Benchmark for RbLaO2 (R-3m)

Lattice constant a
- calculated, GGA-PBEsol: 3.711 Å
- calculated, LDA: 3.683 Å
- calculated, GGA-PBE: 3.756 Å
- lab: 3.739 Å (diffraction)

Lattice constant c
- calculated, GGA-PBE: 19.8 Å
- calculated, GGA-PBEsol: 19.41 Å
- calculated, LDA: 19.07 Å
- lab: 19.64 Å (diffraction)

Volume
- calculated, r²SCAN: 19.77 Å³/atom
- calculated, AM05: 19.6 Å³/atom
- calculated, r2SCAN+U: 19.77 Å³/atom
- calculated, HSE06: 19.74 Å³/atom
- calculated, the RPA on the volume (on PBEsol's orbitals): 19.66 Å³/atom
- calculated, SevenNet-0 (machine-learned potential): 20.03 Å³/atom
- calculated, LAK: 20.2 Å³/atom
- calculated, GGA-PBE: 20.17 Å³/atom
- calculated, PBE+D3: 19.76 Å³/atom
- calculated, GGA-PBEsol: 19.29 Å³/atom
- calculated, LDA: 18.66 Å³/atom
- calculated, r2SCAN+rVV10: 19.48 Å³/atom
- calculated, PET-OMAD-S (machine-learned potential): 19.21 Å³/atom
- calculated, CHGNet 0.3.0 (machine-learned potential): 20.34 Å³/atom
- lab: 19.82 Å³/atom (diffraction)